Mg2 Si1 [#225]
functional: r2SCANh
computed E_gap: 0.78 eV
observed: band gap 0.77 eV (antifluorite, 0 K)

As1 Ga2 In1 P2 [#8], in the InGa2P2Sb lattice
functional: HSE
computed E_gap: 1.13 eV

Au1 Cu1 Hf1 Ni1 [#47]
functional: DFT-LDA
computed E_gap: 0.00 eV

ordered K0.5Na0.5CsSe [#99]
functional: r2SCAN0
computed E_gap: 3.13 eV

Ag2 Hg2 La1 Mg1 [#164]
functional: HISS
computed E_gap: 0.00 eV

rock-salt AgCl
functional: RS-DDH
computed E_gap: 2.88 eV
observed: band gap 3.3 eV (approximate)

Al1 As4 Ga1 In4 P2 [#8]
functional: PBE0
remark: doubtful: the k-mesh, or the interpolation on it, may be too coarse
computed E_gap: 1.54 eV

Ni1 Rh1 V6 [#200]
functional: r²SCAN
computed E_gap: 0.00 eV

Ag2ZnSiS4 [I-4], +1.6% uniaxial strain along [110], other dimensions held
functional: HSE
computed E_gap: 2.73 eV
observed: unstrained Ag2ZnSiS4 (Pc): optical gap 3.28 eV (at an unstated temperature, by diffuse reflectance spectroscopy)

TiHfGa6 [P4/mmm], on the lattice of ScHfGa6
functional: r²SCAN
computed E_gap: 0.00 eV

Ca1 Cl4 K2 [#12], (010) plane strained biaxially by +2%, remaining dimensions unchanged
functional: r²SCAN
computed E_gap: 5.72 eV

Ag3 S1 Se3 Ta1 [#160], ε_biax = -1.5% in the (0001) plane
functional: HLE17
computed E_gap: 1.90 eV